Calculated properties

compound  symmetry  system  method  remark  volume [Å³ per atom]  experiment
4H-silicon carbide  No. 186  (10$\bar{1}$0) in-plane biaxial strain of +1.5%  GFN1-xTB (tight binding)  -  11.6  unstrained SiC (R3m): volume 10.33 Å³/atom (diffraction)
Pd2RhAl3  P-3m1  -  PBEsol  -  13.8  -
Sr2Bi2O7  Imma  +1% biaxial strain in the (010) plane  MACE-MPA-0 (machine-learned potential)  -  16.0  -
CsAuCdSe2  Cmme  +1.5% biaxial strain in the (001) plane  PBEsol  -  30.3  -
tetragonal NaBiTi$_2$O$_6$ (sodium bismuth titanate)  No. 99  -  PBEsol  -  12.3  -
orthorhombic NiMg$_2$O$_3$  No. 71  uniaxially strained by -0.5% along [100]  r2SCAN  -  9.2  -
tetragonal Al$_5$PtIn  No. 123  -  r²SCAN-L  -  18.0  -
orthorhombic PtIr$_2$Zr  No. 65  -  PBEsol  -  15.4  -
tetragonal AlB$_3$N$_4$  No. 115  -  PET-OMAD-S (machine-learned potential)  -  6.9  -
orthorhombic Mo$_6$B$_3$C  No. 38  (001) in-plane biaxial strain of -1.5%  HSE06  -  10.9  -
rhombohedral SnSb$_2$Te$_4$  No. 166  -  r²SCAN+rVV10  -  32.5  volume 31.94 Å³/atom (diffraction)
GaSnSb  P-3m1  -  optB86b-vdW  -  31.8  -
tetragonal FeTa$_5$  No. 123  (100) in-plane biaxial strain of +1.2%  PET-OMat-S (machine-learned potential)  -  17.1  -
orthorhombic B$_2$S$_3$ (boron sulfide)  No. 36  uniaxially strained by +0.5% along [100]  SevenNet-0 (machine-learned potential)  -  15.5  unstrained B2S3 (P21/c): volume 20.04 Å³/atom (diffraction)
infinite-layer NiLaO$_2$  -  (100) in-plane biaxial strain of -1%  HSE06  doubtful  13.0  -
monoclinic NiCuGe$_3$O$_8$  No. 8  (100) in-plane biaxial strain of -2.25%  HSE06  -  10.0  -
brownmillerite-type In$_2$Sr$_2$O$_5$  -  uniaxially strained by +1.6% along [100]  r2SCAN  -  15.7  unstrained In2Sr2O5 (Ima2): volume 15.46 Å³/atom (diffraction)
tetragonal ZnPb$_4$S$_3$Se$_2$  No. 107  -  PBEsol  -  25.1  -
Pb5Se4Te  R-3m  at 6 GPa  HISS  -  27.4  -
InGaS2  R3m  -  SevenNet-l3i5+D3(BJ) (machine-learned potential)  -  24.0  -
monoclinic ZnWO$_4$ (zinc tungstate)  No. 13  -  HSE06  -  11.0  volume 11.03 Å³/atom (diffraction)
LaHS2  P21/m  -  HSE06  -  22.4  -
trigonal Cu$_2$GaScO$_4$  No. 164  (1,1) superlattice  PBEsol  -  11.8  -
tetragonal SnCuSc$_2$  No. 123  -  SevenNet-0 (machine-learned potential)  doubtful: it relaxed to a cell whose proportions differ from the given one's by over 8%  20.2  -